1. ZrNbN2 (P4/mmm, tetragonal), uniaxial strain ∥ [100]: -1.5%: GGA-PBE DOS within ~0.2 eV of EF 0.458 states/eV per atom, strain energy 2.691 meV atom⁻¹, applied uniaxial stress (σ > 0 for tension) -5.037 GPa
2. YIn4N5 (I4/m, tetragonal): GGA-PBEsol bulk modulus 173 GPa
3. ZrTi3Si4 (Pm), -1% uniaxial strain along [010]: GGA-PBE maximum first-shell Ti–neighbour separation r_max 2.877 angstrom, average strain perpendicular to the loading direction 0.301 %
4. zinc-blende AlP (F-43m): PBEsol+D3 cell volume per atom 20.5 Å³ per atom
5. Pb3ZrTi2O9 (Cmm2), +6.75% shear strain between [010] and [100]: GGA-PBE (remark: doubtful) me* 1.20 m₀
6. ordered Ta0.5Nb0.5N (P-6, hexagonal): LDA DOS within ~0.4 eV of EF 0.095 states/eV per atom
7. Cs2AuSbBr6 (P4/mmm): GGA-PBEsol ΔHf -1.10 eV/atom
8. VW4Si10 (I4/mmm), +2% biaxial strain in the (100) plane, other dimensions held: GGA-PBE DOS within ~0.4 eV of EF 0.229 states/eV per atom, strain energy 16.34 meV atom⁻¹, direction-averaged in-plane stress σip (positive for tension) 9.309 GPa
9. BiPb (R-3m): GGA-PBEsol ρ 10.56 g/cm^3, ⟨dNN⟩ 3.198 angstrom, cell length a 4.513 angstrom, unit-cell edge length c 11.13 angstrom, average Pb-site bond length (6 nearest neighbors) 3.198 angstrom
10. ordered GeZr0.5Ti0.5O3 (P4/mmm, tetragonal), at p = 2 GPa: GGA-PBE cell length a 4.010 angstrom, unit-cell edge length c 7.935 angstrom, ρ 4.949 g/cm^3, ⟨dNN⟩ 2.108 angstrom, distance from germanium to the closest atom in its first coordination shell 2.704 angstrom, maximum first-shell Ge–neighbour separation r_max 2.942 angstrom
11. CoCu (Cmmm, orthorhombic), at p = 6 GPa: MACE-MPA-0 (machine-learned potential) cell volume per atom 11.2 Å³ per atom
12. Mn2OS (R-3m, rhombohedral), magnetic moments reversed on every other (10-10) plane: GGA-PBEsol ρ 5.159 g/cm^3, ⟨dNN⟩ 2.220 angstrom
13. ordered MgS0.25Se0.5Te0.25 (Cm, monoclinic): r²SCAN cell volume per atom 26.9 Å³ per atom
14. ScIn2GaO6 (R3, rhombohedral), +1.5% (0001) biaxial strain: r²SCAN me* 0.29 m₀
15. BaTiO3 (Amm2): GGA-PBE cell length a 3.980 angstrom, cell length b 5.773 angstrom, unit-cell edge length c 5.818 angstrom, ρ 5.794 g/cm^3, ⟨dNN⟩ 2.069 angstrom, distance from titanium to the closest atom in its first coordination shell 1.855 angstrom [lab value: a = 3.99, b = 5.669, c = 5.682 Å (diffraction, on the paper's own axes); BaTiO3 (P4mm): density = 5.9 g/cm³ (single crystal, given as specific gravity)]
16. In3B5N8 (P3m1): vdW-DF calculated energy gap 0.00 eV
17. Ba3Fe2O5Te (P4/mmm, tetragonal): GGA-PBEsol cell length a 3.981 angstrom, unit-cell edge length c 12.16 angstrom, ρ 6.304 g/cm^3, ⟨dNN⟩ 2.313 angstrom
18. ordered Ga0.125Al0.875P (Pm, monoclinic), uniaxial strain ∥ [010]: +2%: GFN1-xTB (tight binding) cell volume per atom 21.8 Å³ per atom
19. perovskite GdScO3, +3% (001) biaxial strain: GGA-PBE cell length a 5.957 angstrom, cell length b 8.266 angstrom, unit-cell edge length c 5.385 angstrom, ρ 6.268 g/cm^3, ⟨dNN⟩ 2.157 angstrom, distance from gadolinium to the closest atom in its first coordination shell 2.269 angstrom [lab value: GdScO3 (orthorhombic perovskite, Pnma): a = 5.745, b = 7.931, c = 5.481 Å (Pnma setting, powder X-ray diffraction, on the paper's own axes); unstrained GdScO3 (perovskite, Pnma): density = 6.638 g/cm³ (from unit-cell volume)]
20. příbramite (CuSbSe2) (Pnma, orthorhombic), +3% (001) biaxial strain: r²SCAN cell volume per atom 24.7 Å³ per atom
21. CoNiSi2 (P21, monoclinic), uniaxial strain ∥ [001]: -1%: GGA-PBE cell length a 4.475 angstrom, cell length b 4.479 angstrom, unit-cell edge length c 4.424 angstrom, ρ 6.509 g/cm^3, ⟨dNN⟩ 2.336 angstrom, distance from silicon to the closest atom in its first coordination shell 2.315 angstrom
22. Na3As (Fm-3m), -1.5% uniaxial strain along [110], other dimensions held: optB88-vdW (remark: without LO-TO splitting) highest optical phonon frequency at Γ 199 cm-1
23. SbSBr (Pnma, orthorhombic): PBE+D3(BJ) cell length a 8.185 angstrom, cell length b 3.930 angstrom, unit-cell edge length c 9.728 angstrom, ρ 4.961 g/cm^3, ⟨dNN⟩ 2.656 angstrom [lab value: a = 8.2, b = 3.95, c = 9.7 Å (diffraction, on the paper's own axes), density = 4.94 g/cm³ (298 K, X-ray)]
24. Ga3PSb2 (I-4m2, tetragonal), using the In3PSb2 cell parameters: HSE calculated energy gap 0.00 eV
25. In4PAsSb2 (Cm): GGA-PBEsol ρ 5.506 g/cm^3, ⟨dNN⟩ 2.646 angstrom, cell length a 14.64 angstrom, cell length b 4.420 angstrom, unit-cell edge length c 7.659 angstrom, conventional unit cell angle β 100.1 degrees
26. VNi2AlO6 (R3, rhombohedral): HSE maximum site-projected spin moment 1.682 μB
27. Hf3Si3N8 (R3, rhombohedral): PET-OMat-S (machine-learned potential) ΔHf -1.21 eV/atom
28. CaBe2As2 (P-3m1, trigonal): r²SCAN (remark: without LO-TO splitting) highest optical phonon frequency at Γ 478 cm-1
29. alpha-PbO2-type SnO2 (Pbcn, orthorhombic), -2% (010) biaxial strain: GGA-PBEsol static dielectric constant κ 12.7 [lab value: unstrained SnO2 (cassiterite, P42/mnm): static permittivity = 14 (natural mineral grains)]
30. TiSiO4 (F-43m, cubic): AM05 wavenumber of the lowest-lying optical phonon at the Brillouin zone centre (negative if imaginary) -46.08 cm-1
31. 4H-SiC (P63mc), started as P63mc: vdW-DF-cx (remark: doubtful: it includes the strain energy of another functional's geometry) energy difference ΔE with respect to the R3m phase 0.20 meV atom⁻¹
32. wurtzite InSb: r²SCAN GH 21.98 GPa, aggregate Young's modulus Y (VRH) 56.37 GPa, elastic stiffness coefficient c11 75.46 GPa, elastic stiffness coefficient c12 31.07 GPa, elastic stiffness coefficient c13 21.85 GPa, elastic stiffness coefficient c33 87.94 GPa [lab value: InSb (zincblende, F-43m): shear modulus = 24.2 GPa (isotropic polycrystal average), Young's modulus = 61.9 GPa (isotropic polycrystal average)]